Simulation summary

AlBP$_{2}$ (P3m1, trigonal) / DFT-LDA / mean atomic volume: 15.4 Å^3/atom
PbMg$_{2}$N$_{2}$ (P$\bar{3}$m1, trigonal) / CHGNet 0.3.0+D3(BJ) (machine-learned potential) / mean atomic volume: 14.1 Å^3/atom
fcc aluminum, (110) in-plane biaxial strain of +0.5% / PBE+D3(BJ) (remark: doubtful: the k-mesh, or the interpolation on it, may be too coarse) / mean atomic volume: 15.9 Å^3/atom [experiment: unstrained Al (Fm-3m): volume 16.60 Å³/atom (diffraction)]
KYS2 (R-3m), +1.5% biaxial strain in the (0001) plane / PW91 / mean atomic volume: 26.7 Å^3/atom [experiment: unstrained KYS2 (R-3m): volume 25.54 Å³/atom (293 K, diffraction)]
Ir$_{3}$Sn$_{2}$S$_{2}$ (R$\bar{3}$m, rhombohedral) / r2SCAN meta-GGA / mean atomic volume: 18.1 Å^3/atom
zinc-blende beryllium selenide, at a pressure of 12 GPa / GGA-PBEsol / mean atomic volume: 15.0 Å^3/atom
B3 zinc oxide, (111) in-plane biaxial strain of +2% / Tersoff (force field) / mean atomic volume: 12.0 Å^3/atom [experiment: unstrained ZnO (P63mc): volume 11.80 Å³/atom (diffraction)]
rutile-type zinc fluoride, at a pressure of 3 GPa / PET-MAD-S 1.6 (machine-learned potential) / mean atomic volume: 11.2 Å^3/atom [experiment: ZnF2 (P42/mnm) at ambient pressure: volume 11.56 Å³/atom (diffraction)]
ordered Cs$_{0.5}$K$_{0.5}$Cl (P4/mmm, tetragonal) / PET-OMAD-S (machine-learned potential) / mean atomic volume: 36.6 Å^3/atom
zinc-blende AlAs (F-43m), +0.75% uniaxial strain along [111] / LAK / mean atomic volume: 23.7 Å^3/atom [experiment: unstrained AlAs (F-43m): volume 22.67 Å³/atom (diffraction)]
B2PSb (P-4m2), at 6 GPa / DFT-LDA / mean atomic volume: 13.5 Å^3/atom
wurtzite InN (P63mc), at 10 GPa / r2SCAN+D3(BJ) / mean atomic volume: 14.6 Å^3/atom [experiment: InN (P63mc) at ambient pressure: volume 15.39 Å³/atom (diffraction)]